Simulation summary

According to MACE-MPA-0 (machine-learned potential), TiNbCu₄Al₂ (space group P4/mmm, tetragonal) (superlattice with 1/1 periodicity) has a VRH shear modulus G of 57.11 GPa, a VRH Young's modulus of 150.6 GPa, a C11 of 178.2 GPa, a C12 of 103.1 GPa, a C13 of 124.9 GPa and a C33 of 184.2 GPa.
At the GGA-PBEsol level, TiNb₄In (space group Amm2, orthorhombic) shows a D_calc of 8.287 g/cc, an average nearest-neighbor distance ⟨d_NN⟩ of 2.801 Å, a lattice parameter a of 4.572 Å, a lattice parameter b of 3.487 Å, a lattice parameter c of 13.43 Å and an average nearest-neighbor distance around Nb (CN = 12) of 2.970 Å.
At the r²SCAN level, Cr₂Ru₅Rh₅ (space group Pmmm, orthorhombic) (superlattice with 1/1 periodicity) shows a D_calc of 11.69 g/cc, an average nearest-neighbor distance ⟨d_NN⟩ of 2.609 Å, a lattice parameter a of 3.766 Å, a lattice parameter b of 3.802 Å, a lattice parameter c of 11.15 Å and an average nearest-neighbor distance around Rh (CN = 12) of 2.672 Å.
At the PET-OMat-S (machine-learned potential) level, TiIr₂Cu (space group P4/mmm, tetragonal) shows a bulk modulus of 229 GPa.
According to PET-OMat-S (machine-learned potential), NaLiPbGeBr₆ (space group R3, rhombohedral) has a VRH shear modulus G of 4.22 GPa, a VRH Young's modulus of 10.31 GPa, a C11 of 15.06 GPa, a C12 of 6.58 GPa, a C13 of 2.72 GPa and a C33 of 6.96 GPa.
At the LDA level, BiTaO₄ (space group I4₁/amd, tetragonal) (remark: doubtful: it includes the strain energy of another functional's geometry) shows a formation energy from the elements of -2.38 eV atom⁻¹.
According to HSE06@PBE, PbHfO₃ (space group Amm2, orthorhombic) has a calculated E_g of 3.68 eV. As measured, PbHfO3 (perovskite, Pbam) has a band gap of 3.4 eV (optical measurement).
According to SCAN, CaHfSb2 (space group R-3m) has a N(E) within ~0.4 eV of E_F of 0.221 states/eV per atom.
At the GGA-PBEsol level, Ti₂AgAu (space group P2/m, monoclinic) (superlattice with 2/2 periodicity) shows a cell volume per atom of 16.3 Å³ per atom.
At the MACE-MPA-0 (machine-learned potential) level, Lu2BiO2 (space group I4/mmm) shows a formation energy from the elements of -2.79 eV atom⁻¹.
At the HSE level, NaYbSe₂ (space group P6₃/mmc, hexagonal) (remark: 4f levels left out) shows a calculated E_g of 2.74 eV. In the lab, NaYbSe2 (R-3m) shows a band gap of 1.9 eV (optical absorption).
At the GGA-PBEsol level, Cs₂AuCuTe₂ (space group C2/m, monoclinic) shows a Debye temperature derived from elastic moduli of 90.96 K.